Simulation summary

Task: estimate the PBEsol+DMFT result for NaFe2IO6 in R3.
Answer: largest lasting moment of a d shell in the paramagnet 4.695 μB and largest instantaneous moment of a d shell 4.723 μB

Task: estimate the PBEsol result for Ir4GeSi in P4mm.
Answer: lowest optical phonon at the zone centre (negative if imaginary) -45.82 cm⁻¹

Task: estimate the PBEsol result for Mg2CdSc6In3 in C2/m (-1.2% biaxial strain in the (100) plane).
Answer: lowest optical phonon at the zone centre (negative if imaginary) 62.29 cm⁻¹

Task: estimate the r²SCAN result for SrMgO2 in I41/amd.
Answer: energy of formation -2.78 eV per atom

Q: What does mBEEF give for RbCa2TaO5 in Immm?
A: The energy of formation is -3.01 eV per atom.

Q: What does PET-OMAD-S (machine-learned potential) give for KCaSb in P63/mmc?
A: The volume is 30.7 Å³ per atom.

Task: estimate the r²SCAN+rVV10 result for Pt2Te2ClF3 in P1.
Answer: lowest optical phonon at the zone centre (negative if imaginary) 62.66 cm⁻¹

Q: What does r²SCAN+rVV10 give for CoI3 in R-3 (at 1.5 GPa)?
A: The volume is 29.1 Å³ per atom.

Q: What does PBEsol give for La4GaPS2 in P2/m (on the lattice of Y4GaPS2)?
A: The electron-phonon coupling constant λ is 0.291 and the electrons' mean free path at 300 K is 7.465 nm.

Task: estimate the r²SCAN result for Ta10AgAu in C2/m.
Answer: volume 17.8 Å³ per atom

Task: estimate the r²SCAN result for PtSi2 in Cmce (on the lattice of NiSi2).
Answer: resistivity at 300 K 20.2 μΩ cm

Task: estimate the r²SCANh result for HgTe in F-43m.
Answer: volume 35.2 Å³ per atom
When it is measured, the volume is 33.70 Å³/atom (diffraction).